Simulation summary

[HISS] SrGeOSe2(100) surface in P212121, #19, 9.3 Å slab: calculated bandgap energy = 3.21 eV [experiment: bulk SrGeOSe2 (P212121): band gap 3.16 eV (UV-vis diffuse reflectance)]
[BEEF-vdW] ZnCdHg4Se2Te4 in C2, #5 (remark: doubtful: it includes the strain energy of another functional's geometry): CdHg2SeTe2–ZnHg2SeTe2 mixing energy (C2 endmembers as reference) = 0.594 meV per atom
[HSE12s] RaPbTeO6(11-20) surface in P312, #149, 11.0 Å slab: ionization potential = 8.27 eV
[HSE06 hybrid DFT] BaOsF6 in R-3m, #166, calcium atom occupying a barium lattice site (Ca_Ba), 1 out of 4 (remark: doubtful): calculated largest spacing between adjacent energy levels near the Fermi level = 2.160 eV
[r2SCAN+SOC] Ca3AgIn2(110) surface in P4/mmm, #123, 7.8 Å slab (remark: doubtful: it includes the strain energy of another functional's geometry): surface energy σ = 0.69 J/m2
[HSE06 hybrid DFT] Hf2Zr5C3N4 in Cm, #8, neutral carbon-on-nitrogen antisite defect (C_N) (site 3 of 4), 42-atom cell, chemical potentials of the pure elements (remark: doubtful: it includes the strain energy of another functional's geometry): formation enthalpy = 1.23 eV
[HISS] Sc4BBrCl4 in C2/m, #12, neutral chlorine vacancy (V_Cl) (4-fold site), 30-atom supercell: density of electronic states g(E) within roughly 0.4 eV on either side of the Fermi level = 0.289 states/eV per atom
[r2SCAN meta-GGA] MoCo2Al(110) surface in Fm-3m, #225, 6.2 Å slab: density of electronic states g(E) within roughly 0.2 eV on either side of the Fermi level = 0.814 states/eV per atom, spin polarization around the Fermi energy = 5.16 %, largest local magnetic moment (spin contribution) = 1.385 Bohr magnetons